YSeF (P21/m): theory against experiment

Volume: calculated: r2SCAN meta-GGA 21.42 Å³/atom; r2SCANh 21.44 Å³/atom; r2SCAN+rVV10 21.16 Å³/atom | measured: 21.41 Å³/atom (diffraction)